Task: estimate the DFT (PBE) result for a neutral O vacancy (next to 2 Zr) in ZrTiO4 (Pmc21) (24-atom cell).
Answer: theoretical largest gap near E$_{F}$ 2.524 eV and theoretical gap between the highest occupied and lowest unoccupied levels 0.100 eV
Experiment gives undoped ZrTiO4 (alloy, Pbcn) a band gap of 3.65 eV (diffuse reflectance at room temperature).

Q: What does RPBE give for α-aluminum(III) oxide (R$\bar{3}$c) (remark: doubtful: it includes the strain energy of another functional's geometry)?
A: The E$_{f}$ is -2.79 eV atom⁻¹.
When it is measured, the formation enthalpy is -1675.7 kJ/mol (rhombohedral, 298 K).